PtTiSTe₃ (Pm) by HSE06+D3(BJ) → volume 22.7 Å³/atom
GaMn₂Si (P4/mmm), cell parameters taken from Mn₂AlSi by HSE06 → electronic density of states near the Fermi level (within about 0.2 eV) 0.412 states/eV per atom, degree of spin polarisation around EF -47.44 %
CsLi2LaI6 (R3) by rSCAN → theoretical energy band gap 3.32 eV
AlTl₃In₃As₇ (R3m) by MACE-MPA-0 (machine-learned potential) → volume 29.4 Å³/atom
thortveitite-type In2Ge2O7 (C2/m) by r2SCAN → a-axis length 6.700 Å, b-axis lattice constant 8.825 Å, unit cell dimension c 4.945 Å, ρ 5.665 g/cm3, conventional unit-cell parameter β 102.5 degrees, minimum first-shell distance around In 2.125 Å [measured: a = 6.647, b = 8.773, c = 4.918 Å (300 K, X-ray diffraction, on the paper's own axes)]
PtCo₂Ni (P4/mmm) by HSE06 → electronic density of states near the Fermi level (within about 0.2 eV) 0.271 states/eV per atom, degree of spin polarisation around EF -46.61 %, G_Hill 79.66 GPa, Hill-averaged Young's modulus 204.3 GPa, elastic stiffness c11 203.7 GPa, elastic stiffness c12 129.8 GPa
chalcopyrite TlAgSe₂ (I4̄2d), (100) biaxial strain, ε = -2.25% by PET-OMAD-S (machine-learned potential) → volume 28.0 Å³/atom [measured: unstrained TlAgSe2 (P-31m): volume = 28.01 Å³/atom (diffraction)]
SnMg₂GeSe₆ (R3) by PBEsol → theoretical energy band gap 0.00 eV
V₂TiSiC₄ (P3m1) by LDA → electronic density of states near the Fermi level (within about 0.2 eV) 0.518 states/eV per atom
IrLu (P6₃/mmc) by HSE12s → volume 21.4 Å³/atom [measured: IrLu (Pm-3m): volume = 18.50 Å³/atom (diffraction)]
Zn₂HgBeS₄ (R3m), +1.5% strain along the [11̄00] axis, no transverse cell relaxation by DD-RSH-CAM → theoretical Eg^dir 2.438 eV
CdI2-type VI₂, +3% strain along the [11̄00] axis, no transverse cell relaxation by r2SCAN+D3(BJ) → largest atomic spin magnetic moment 2.826 Bohr magnetons, strain energy per atom 5.474 meV atom⁻¹, tension-positive uniaxial stress 1.767 GPa
L12 Pd₃Pt by PBEsol → EPC constant λ 0.374, electron mean free path at 300 K 6.867 nm
ZnCdTe₂ (I4̄2d) by r2SCAN → theoretical Eg^dir 1.420 eV
TiNBr (R3̄m), cell parameters taken from ZrNBr by HSE06+D3(BJ) → theoretical Eg^dir 2.228 eV
InSr₃O (Pm3̄m) by revTPSS → formation enthalpy -1.31 eV per atom
Cs2Al2P2S (C2/m), +2% biaxial strain in the (001) plane by PBEsol+D3(BJ) → strain energy per atom 5.248 meV atom⁻¹, ⟨σ∥⟩ (tension positive) 1.591 GPa
GaAl₄N₅ (Immm), (001) biaxial strain, ε = -3.6% by r2SCAN (remark: without LO-TO splitting) → top zone-centre optical mode 832 1/cm
InB₃As₂Sb₂ (P4̄m2) by PBEsol (remark: without LO-TO splitting) → top zone-centre optical mode 608 1/cm
NiCo₅Pt₂Ge₄ (Fmm2) by HSE06 (remark: doubtful: the cell isn't fully relaxed) → formation enthalpy -0.25 eV per atom
Sn₂Ag₃Ni₃ (P6̄m2) by r2SCAN → a-axis length 5.707 Å, unit cell dimension c 4.437 Å, ρ 9.778 g/cm3, mean NN distance 2.706 Å
GaZn₂AlSr (Imm2) by r2SCAN → formation enthalpy -0.38 eV per atom
AlLaSi (P6̄m2), cell parameters taken from LaAlGe by HSE06 → electronic density of states near the Fermi level (within about 0.2 eV) 0.166 states/eV per atom
MoLu₂O₆ (I4̄2m) by r2SCAN → theoretical energy band gap 3.66 eV